First-principles data

Q: What does r2SCAN give for Ag1 Al1 Y6 (No. 139)?
A: The atomic volume is 28.7 Å³ per atom.

Q: What does r2SCAN+rVV10 shifted to the HSE06 gap give for C8H7N5O2 (P-1)?
A: The refractive index at 589 nm in a direction 26° from the a axis is 1.50, the n (λ = 589 nm, E at 32° to b) is 1.97 and the n (λ = 589 nm, E at 35° to c) is 2.26.

Q: What does r2SCAN give for Ge2 Ti1 Zr2 (No. 127)?
A: The atomic volume is 18.5 Å³ per atom.

Q: What does HSE06 give for silver sulphate (Ag2SO4) (No. 121)?
A: The calculated minimum direct band gap is 3.66 eV and the calculated Eg (with SOC) is 2.60 eV.
Experiment gives Ag2SO4 (orthorhombic, Fddd) a band gap of 3.86 eV (powder, 300 K, UV-vis-NIR diffuse reflectance).

Task: estimate the r2SCAN shifted to the HSE06 gap result for Cu1 Hg1 O4 Pd1 (No. 74).
Answer: calculated onset energy in excess of the band gap Eg 0.62 eV, direct absorption onset at α = 10 μm⁻¹ 2.56 eV, direct absorption coefficient at 589 nm 0.38 per μm and ideal solar conversion efficiency of a 0.5 micron thick PV cell without phonon-assisted absorption 13.4 %

Q: What does r2SCAN give for As1 Pd1 Te1 (No. 198)?
A: The atomic volume is 21.5 Å³ per atom.

Task: estimate the r2SCAN result for K3Y(BO3)2 (Pnnm).
Answer: band gap pressure coefficient 78.5 meV/GPa, calculated volume deformation potential of the band gap aV -5.29 eV, calculated change in the smallest direct energy gap per unit volumetric strain -5.29 eV and bulk modulus (K) 67.3 GPa

Task: estimate the r2SCAN + SOC result for Ag2 Br1 Cl2 Li1 (No. 36).
Answer: valence-band spin splitting 65 meV, spin-splitting energy ΔE (CB) 0.00 meV and spin-splitting strength α in the conduction band 0.07 eV Å

Task: estimate the r2SCAN result for Bi1 Li3 O4 (No. 136).
Answer: energy above hull (E_hull) 0.0 meV/atom, cohesive energy of the solid 3.97 eV atom⁻¹, volumetric mass density 6.08 g/cm3 and DFT+SOC formation energy -1.618 eV atom⁻¹

Task: estimate the r2SCAN+rVV10 result for Cs1 Cu1 Hf1 S1 Se2 (No. 63).
Answer: main component Vzz of the EFG tensor at Cs 9.67 ×10²¹ V/m², EFG asymmetry (Cs) 0.41, magnitude of the Cs quadrupole coupling constant 0.802 MHz, Cs NQR frequency ν_NQR (highest line) 0.169 MHz, main component Vzz of the EFG tensor at Cu 2.09 ×10²¹ V/m² and EFG asymmetry (Cu) 0.58

Task: estimate the r2SCAN result for ordered Sr0.5Ca0.5IrSi (No. 99).
Answer: magnitude of the Ca quadrupole coupling constant 1.06 MHz and Ca NQR frequency ν_NQR (highest line) 0.226 MHz

Task: estimate the HSE06 result for Cr1 Cu2 S4 Si1 (No. 121).
Answer: calculated minimum direct band gap 1.68 eV